Computed values

DFT-r2SCAN gives BaAu2 (P6/mmm) a lattice constant a of 4.836 Å, a lattice constant c of 4.208 Å, a density of 10.35 g/cm³ and a mean distance to the nearest neighbour of 3.027 Å. In experiments on BaAu2 (P6/mmm), a = 4.804, c = 4.119 Å. DFT-PBEsol predicts that ZnRhV (P4/nmm) ((001) in-plane biaxial strain of -3%, no out-of-plane cell relaxation) has a calculated band gap of 0.0 eV. DFT-HSE06 gives RhCuW4Ta6 (I4/mmm) a volume of 16 Å³ per atom. DFT-PBEsol gives zinc-blende AlP (F-43m) (+4.5% shear strain between [110] and [001]) a static permittivity of 11. When unstrained AlP (F-43m) is measured, the static permittivity is 9.8 (300 K). DFT-PBEsol predicts that Mg3CaP2N6 (P1) has a volume of 12 Å³ per atom. DFT-r2SCAN predicts that WTaN (P31m) (in the unit cell of TaNbN) has a resistivity from phonons at 300 K (in the basal plane) of 89.57 μΩ cm, a resistivity from phonons at 300 K (along c) of 53.34 μΩ cm, an electron-phonon coupling constant λ of 0.819 and an electrons' mean free path at 300 K of 2.551 nm. DFT-PBEsol gives InTi2B2 (Cmmm) a resistivity at 300 K of 20 μΩ cm. DFT-r2SCAN gives Mg2Cd2STe2Se (Amm2) a mean electron mass of 0.18 electron masses. DFT-r2SCAN predicts that Ca2BaBr6 (P-31m) (-1.2% axial strain in the [0001] direction) has a volume of 37 Å³ per atom. DFT-HSE06 predicts that Al2PAs (R-3m) has a volume of 17 Å³ per atom. PET-OMAD-S (machine-learned potential) gives K3RbS2 (P-4m2) a bulk modulus of 19 GPa. DFT-PBEsol predicts that Au2Ca2SeTeF2 (P4mm) has a calculated smallest direct gap of 0.312 eV. DFT-PBEsol gives NaLi2MoF6 (R-3) a net moment of 0.3 μB per atom. DFT-r2SCAN gives Ti3HfCN2 (Imm2) a volume of 12 Å³ per atom. DFT-PBEsol predicts that CoPS (Pmn2_1) (-1% axial strain in the [100] direction) has a lowest optical phonon at the zone centre (negative if imaginary) of 198.5 cm⁻¹. DFT-PBEsol predicts that NiZnP (I4/mmm) (in the unit cell of MgNiP) has a resistivity times mean free path, ρλ (along c) of 19.70 10⁻¹⁶ Ω m².